{"compound": "Bi2OS2", "space_group": "P4/nmm, No. 129", "experiment": "band gap 0.99 eV (tetragonal layered, CeOBiS2 type, powder, diffuse reflectance)", "method": "HSE12+SOC", "computed smallest valence-to-conduction band gap at the same k-point [eV]": 0.685}